BaSrTi2O6 in R3m, +1.5% biaxial strain in the (0001) plane; PBE0; calculated smallest direct gap: 4.377 eV [observed: BaSrTi2O6 (alloy, Pm-3m): smallest direct gap = 3.96 eV (film, optical transmittance)]
15R-carborundum; PBEsol; m<sub>e</sub>*: 0.34 m₀ [observed: electron mass = 1 m_e (15R)]
tetragonal perovskite lead titanium oxide; revPBE; calculated bandgap energy: 2.0 eV
ordered CoCuIn<sub>0.5</sub>Al<sub>0.5</sub> in P-6m2, no. 187; PET-OMat-S (machine-learned potential); elastic tensor component C<sub>44</sub>: 26.01 GPa
elpasolite VKRb<sub>2</sub>F<sub>6</sub>; r²SCAN; average DOS within approximately ±0.2 eV of the Fermi level: 0.758 states/eV per atom; spin polarization near the Fermi level: 100 %; maximum atom-resolved spin moment: 1.872 μ_B
NbVLi<sub>2</sub>O<sub>6</sub> in Fm-3m, no. 225; WC (remark: doubtful); m<sub>e</sub>*: 0.37 m₀
MoTa<sub>4</sub>C<sub>5</sub> in C2/m, no. 12; PBEsol; ⟨d⟩ from the Mo site to its 6 NNs: 2.222 Å
ordered Cd<sub>0.5</sub>Zn<sub>0.5</sub>Se in P3m1, no. 156, +4.5% shear strain between [1-100] and [0001]; HSE06@PBE; calculated smallest direct gap: 1.577 eV [observed: unstrained Cd0.5Zn0.5Se (alloy, F-43m): band gap = 2.1 eV (experimental value quoted from Adachi's 2009 compilation)]
NiPt<sub>3</sub>GeSi<sub>3</sub> in Pm, no. 6, -0.8% biaxial strain in the (001) plane; PBE; volume per atom: 15 A^3/atom
TiZr<sub>2</sub>Pb<sub>3</sub>O<sub>9</sub> in Cm, no. 8, +0.75% uniaxial strain along [001]; PBE; calculated smallest direct gap: 2.954 eV
TiSi<sub>2</sub>O<sub>6</sub> in C2, no. 5; PBE; volume per atom: 14 A^3/atom
TiZr<sub>6</sub>N<sub>7</sub> in R-3m, no. 166; r²SCAN; average DOS within approximately ±0.4 eV of the Fermi level: 0.326 states/eV per atom
Pt3Se4Te2 in P3m1, +2% biaxial strain in the (0001) plane, other dimensions held; LDA; average DOS within approximately ±0.2 eV of the Fermi level: 0.353 states/eV per atom
ordered Cd<sub>0.25</sub>Zn<sub>0.75</sub>S in P3m1, no. 156; PET-MAD-S 1.6+D3(BJ) (machine-learned potential); volume per atom: 21 A^3/atom
Ni3AgCu2Sn2 in Pmm2; PBE; cell length a: 4.355 Å; b-axis lattice constant: 5.721 Å; lattice parameter c: 4.661 Å; volumetric mass density: 9.274 g cm⁻³; avg. NN distance r<sub>NN</sub>: 2.649 Å
HfTaNbN3 in Imm2, at 8 GPa; PET-OMat-S (machine-learned potential); volume per atom: 11 A^3/atom
indium(III) phosphide (InP) in Pa-3, no. 205; PBEsol; volume per atom: 23 A^3/atom [observed: InP (F-43m): volume = 25.41 Å³/atom (diffraction)]
WMoNi5Ir in Amm2; r²SCAN; average DOS within approximately ±0.2 eV of the Fermi level: 0.726 states/eV per atom
HgMg<sub>6</sub>S<sub>7</sub> in R-3m, no. 166; MACE-MPA-0 (machine-learned potential); formation energy from the elements: -1.2 eV/atom
Ni2GeSi in Pmn21, -1.5% biaxial strain in the (001) plane; PBE; longest Ge bond length in the first coordination shell: 2.738 Å; out-of-plane strain normal to (001): 1.815 %
ordered W<sub>0.5</sub>Mo<sub>0.5</sub>SSe in P-6m2, no. 187; PBE+D3(BJ); directionally averaged hole effective mass (harmonic mean): 0.760 m₀
Au in Im-3m; PW91; volume per atom: 18 A^3/atom [observed: Au (Fm-3m): volume = 16.96 Å³/atom (diffraction)]
NbScBa<sub>2</sub>O<sub>6</sub> in P4/mmm, no. 123; PET-OMat-S (machine-learned potential); elastic tensor component C<sub>44</sub>: 84.47 GPa
InBP2 in R3m, -1.2% biaxial strain in the (0001) plane; PBE; volume per atom: 18 A^3/atom
TiSiN<sub>2</sub>O in Cm, no. 8; PBE; directionally averaged hole effective mass (harmonic mean): 1.400 m₀
YLa in R-3m, no. 166; PBE; volume per atom: 34 A^3/atom
ordered In<sub>0.5</sub>Ga<sub>0.5</sub>Te in I222, no. 23, -1% uniaxial strain along [100]; HSE06@PBE (remark: doubtful: the step to a band edge, which was taken from another method's bands, may not hold here); calculated bandgap energy: 0.4 eV
rutile titania in P4<sub>2</sub>/mnm, no. 136; PBE; directionally averaged hole effective mass (harmonic mean): 3.358 m₀ [observed: TiO2 (anatase, I41/amd): hole mass = 0.8 m_e (298 K)]
WSnTe<sub>4</sub> in P2/m, no. 10; LDA (remark: doubtful: it includes the strain energy of another functional's geometry); formation energy from the elements: 0.0 eV/atom
anatase-type stannic oxide; HSE06@PBE; calculated bandgap energy: 3.3 eV [observed: SnO2 (rutile, P42/mnm): band gap = 3.6 eV (direct, low temperature)]
Sn<sub>3</sub>ZrS<sub>3</sub>Se<sub>5</sub> in P3m1, no. 156; r2SCAN+rVV10; m<sub>e</sub>*: 0.45 m₀
Cd<sub>4</sub>Zn<sub>2</sub>SeTe<sub>5</sub> in Pmm2, no. 25, +2.4% biaxial strain in the (010) plane; LDA (remark: doubtful: the gap is so narrow that the bands may be inverted); m<sub>e</sub>*: 0.04 m₀